DFT results

(11-20)-oriented ordered K0.5Na0.5I surface (No. 166), 4.7 Å film / HSEsol / E_vac − E_CBM 1.77 eV
SrMgSe2 (R-3m), under -1.5% of biaxial strain in the (0001) plane ({111} on the underlying cubic axes) / HSE06@PBE / theoretical width of the largest electronic gap close to EF 3.364 eV / theoretical E_gap (HOMO-LUMO) 3.364 eV
(010)-oriented AlPd2 surface (No. 62), 4.1 Å film / PBE / mean nearest-neighbour (NN) spacing 2.525 Å / extent of the slab's atomic coordinates along the surface normal 2.672 Å / separation of the closest pair of atoms 2.496 Å
(100)-oriented CrO4Sn surface (No. 65), 9.8 Å film / PBEsol+U / total magnetic moment per atom 0.33 μB/atom
HfS8Sn3 (No. 166), bismuth atom occupying a sulfur lattice site (next to 3 Sn), 1 in 32 / r²SCAN / lattice constant a 7.399 Å / unit-cell edge length c 18.51 Å / ⟨d⟩ from the doped site to its 3 NNs 2.593 Å / relative change in volume per atom 3.011 %
(110)-oriented Al2CoIr surface (No. 225), 12.4 Å film / r²SCAN / theoretical Eg 0.00 eV
RuSiTi (No. 62), aluminum atom occupying a silicon lattice site, 12.5% Al / PBE (remark: doubtful: the average over energy may be far from the value at the Fermi level itself, and can even change the other way) / density of electronic states g(E) within roughly 0.4 eV on either side of the Fermi level 0.600 states/eV per atom
(100)-oriented ordered CoGe0.5Si0.5 surface (No. 4), 18.1 Å film / CHGNet 0.3.0 (machine-learned potential) / specific surface energy 0.74 J/m^2
ordered AlTe0.25Se0.25S0.5, isolated sheet / MS2 (remark: doubtful: it includes the strain energy of another functional's geometry) / enthalpy of formation -0.81 eV per atom
BKN2Na2 (No. 139), lead atom occupying a sodium lattice site, 1 in 10 / LAK / total spin magnetic moment of the cell 1 μ_B / max. atomic spin moment ms 0.425 μ_B
(110)-oriented rock-salt barium telluride surface (No. 225), 17.5 Å film / PBEsol / E_vac − E_CBM 2.72 eV; vs lab value: BaTe (cubic, Fm-3m): electron affinity 1.43 eV (298 K)
rock-salt NaCl, neutral lithium at an interstitial site, 32-atom cell, Na-rich / r²SCAN+rVV10 (remark: doubtful: it includes the strain energy of another functional's geometry) / ΔEf 2.23 eV
cubic STO (No. 221) / PET-MAD-S 1.6 (machine-learned potential) / volume 11.9 Å3/atom; vs lab value: volume 11.85 Å³/atom (diffraction)
ordered In0.5Ga0.5As0.5P0.5 (No. 156) / LDA / theoretical Eg 0.00 eV
S8SnTi2Zr (No. 6) / PBE+D3(BJ) / density of electronic states g(E) within roughly 0.4 eV on either side of the Fermi level 0.149 states/eV per atom
rhombohedral BFO, neutral iron-on-bismuth antisite defect, 30-atom cell / PBE+U / total spin magnetic moment of the cell 5.001 μ_B / max. atomic spin moment ms 4.231 μ_B